DFT results

We ran r²SCAN on Sn₂GeSi₅ (space group P-42m, tetragonal) and found that its unit cell dimension a is 5.734 Å, its c is 5.781 Å, its calculated density is 3.935 g/cm³, its mean nearest-neighbour (NN) spacing is 2.445 Å, its shortest Sn nearest-neighbour distance is 2.564 Å and its longest Sn bond length in the first coordination shell is 2.564 Å.
We ran r²SCAN on TlCoF₆ (space group R-3, rhombohedral) (remark: doubtful: two programs disagree under PBEsol) and found that its unit cell dimension a is 5.114 Å.
When chalcopyrite MgSiAs₂ (-3% biaxial strain parallel to (110)) is calculated with r²SCAN, the unit cell dimension a is 5.906 Å, the c is 10.38 Å, the calculated density is 3.717 g/cm³, the mean nearest-neighbour (NN) spacing is 2.391 Å, the shortest As nearest-neighbour distance is 2.329 Å and the longest As bond length in the first coordination shell is 2.610 Å. In the lab, unstrained MgSiAs2 (I-42d) shows a = 5.908, c = 10.6 Å.
We ran HSE06 on GePb₂Te₃ (space group P-3m1, trigonal) (at 4 gigapascals) and found that its unit cell dimension a is 4.346 Å, its c is 10.80 Å, its calculated density is 8.176 g/cm³, its mean nearest-neighbour (NN) spacing is 3.054 Å, its shortest Pb nearest-neighbour distance is 3.155 Å and its longest Pb bond length in the first coordination shell is 3.166 Å.